First-principles data

| compound | symmetry | case | method | remark | result | observed |
|---|---|---|---|---|---|---|
| Hg3Se2Cl2 | No. 199 | - | r2SCAN+rVV10 | - | total magnetic moment per atom 0.00 μB/atom | - |
| YO(OH) (yttrium oxyhydroxide) | No. 11 | - | r2SCAN | - | bulk modulus B 116 GPa | - |
| Zr3YN4 | No. 221 | - | r2SCAN | - | mean atomic volume 12.6 A^3/atom | - |
| ZnCuFe (110) surface | No. 129 | - | r2SCAN | - | work function 4.78 eV | - |
| Ba2P7I | No. 11 | - | HSE06 | - | calculated direct band gap 2.65 eV | - |
| Ni4ThDy | No. 47 | - | r2SCAN | - | bulk modulus B 117 GPa | - |
| AlMn5 | No. 123 | - | r2SCAN | - | mean atomic volume 14.0 A^3/atom | - |
| Pb2Ti4O9F2 | C2/m | - | r2SCAN+rVV10 | - | ΔHf -3.02 eV atom⁻¹ | - |
| Ni3CaBaGe2 | No. 51 | - | HSE06 | - | calculated bandgap energy 0.00 eV | - |
| MoCs2I6 (211) surface | No. 225 | - | r2SCAN+rVV10 | - | surface energy per unit area 0.21 J/m² | - |
| Ni4MoAs2 (211) surface | No. 136 | ISPIN = 1 | r2SCAN | - | work function 4.87 eV | - |
| Ti5Mn3Y3Ca5O24 | No. 1 | - | r2SCAN | - | bulk modulus B 173 GPa | - |
| BiPd6Sc | No. 123 | - | r2SCAN | - | mean atomic volume 16.4 A^3/atom | - |
| GeSi7 | No. 215 | - | G0W0 with spin-orbit coupling | - | calculated bandgap energy 1.08 eV | - |
| SnCsSbTe3 | No. 11 | gap: G0W0, wavelength: 589, thickness: 500 | r2SCAN+rVV10 with independent particles and G0W0's gap | - | polarization anisotropy of the absorption onset 0.55 eV; α(589 nm) 23.61 per μm; theoretical maximum solar cell efficiency for a film 500 nm thick 30.9 %; high-frequency dielectric constant ε∞ in the independent-particle approximation 11.76 | - |
| GaMg2SbN4 | No. 31 | - | the Wannier-Mott model (on r2SCAN's masses and permittivity) | by the Wannier-Mott model | calculated exciton binding energy included in the optical gap 0.07 eV | - |
| CsK(OH)2 | P21 | - | HSE06 | - | calculated bandgap energy 5.47 eV | - |
| Zr2HfC3 | No. 164 | - | r2SCAN | - | ΔHf -1.03 eV atom⁻¹ | - |
| GaHg2AgSe4 (001) surface | No. 121 | - | r2SCAN | - | surface energy per unit area 0.14 J/m² | - |
| MgZrF6 (magnesium hexafluorozirconate) | No. 225 | - | r2SCAN | - | crystallographic density Dx 3.00 g/cm³; E_hull (compound itself excluded from the hull) -2 meV per atom; cohesive energy (E_coh) 5.55 eV atom⁻¹ | - |
| VH2 (vanadium dihydride) | No. 139 | - | r2SCAN | - | crystallographic density Dx 4.44 g/cm³; E_hull (compound itself excluded from the hull) -96 meV per atom; cohesive energy (E_coh) 3.40 eV atom⁻¹; DOS at EF 0.41 per eV per atom | VH2 (Fm-3m): density = 4.51 g/cm³, cohesive energy = 3.42 eV per atom |
| Co4Ga3Ge | R3 | - | PBEsol+DMFT at 600 K with a fixed double counting | - | share of the density of states projected onto magnetic ions at the poorer gap edge in dynamical mean-field theory (0 if there is no gap or a wide band sets it) 0.00 % | - |
| TaCuO3 | No. 12 | - | r2SCAN | - | V_avg (vs. Li, lower cutoff 0.05 V) 0.97 V; specific capacity for lithium down to 0.05 V 596 mAh/g; volume expansion on discharge to 0.05 V vs. Li metal 60 % | - |
| VGa2O4 | No. 91 | - | r2SCAN+U+rVV10 | - | ΔHf -2.20 eV atom⁻¹ | - |
| MnFeAl12 | Amm2 | - | r2SCAN | - | bulk modulus B 104 GPa | - |
| BaTi(PO4)2 | C2/m | - | r2SCAN+rVV10 | - | ΔHf -3.01 eV atom⁻¹ | - |
| AgGaTe2 | I-42d | - | the RPA on the volume (on r2SCAN's orbitals) | - | RPA equilibrium volume 30.26 A^3/atom | volume = 29.51 Å³/atom (diffraction) |
| V2TiO4 | No. 2 | - | r2SCAN+U | - | modulus of rigidity (G) 91 GPa; Young's modulus of elasticity 231 GPa | - |
| HgPo (mercury polonide) | No. 225 | - | r2SCAN | - | total magnetic moment per atom 0.00 μB/atom | - |
| CaCuBi | F-43m | (100) surface | r2SCAN | - | work function 3.42 eV | - |
| ZnAgLaAs2 | No. 156 | - | DD-RSH-CAM with spin-orbit coupling | - | calculated minimum direct energy gap less the fundamental gap with the dielectric-dependent range-separated hybrid DD-RSH-CAM 0.13 eV | - |
| Mn2ScB2 | No. 139 | - | r2SCAN+DMFT at 600 K with a fixed double counting, paramagnetic | - | Eg (DMFT, paramagnetic) 0.0 eV; max. local √⟨m_z²⟩ (DMFT) 2.06 μB; DMFT persistent local moment 0.83 μB | - |